Q: What does HSE06 give for Ga₄O₂(BO₄)(BO₃) in Pmn2₁?
A: The computed minimum direct energy gap is 4.95 eV.
Measurements on Ga4O2(BO4)(BO3) (C2/m) find a band gap of 4.46 eV (powder, sol-gel synthesis).

Q: What does HSE06 give for the silver molybdenum oxide Ag₂MoO₄ in Fd3̄m?
A: The computed minimum direct energy gap is 3.65 eV, the computed Eg (with SOC) is 3.57 eV, the density is 6.03 g/cm³ and the E_hull (compound itself excluded from the hull) is -33 meV per atom.
In experiments on it, the optical gap is 3.38 eV (the highest of five samples, the lowest being 3.30 eV, at an unstated temperature, by diffuse reflectance, on a powder) and the density is 6.179 g/cm³ (spinel (H1_1)).

Q: What does HSE06 give for the copper beryllium tin telluride Cu₂BeSnTe₄ in I4̄?
A: The computed minimum direct energy gap is 0.99 eV and the computed Eg (with SOC) is 0.53 eV.

Task: estimate the HSE06 result for the bismuth indium telluride Bi₃InTe₆ in R3m.
Answer: computed minimum direct energy gap 0.78 eV and computed Eg (with SOC) 0.00 eV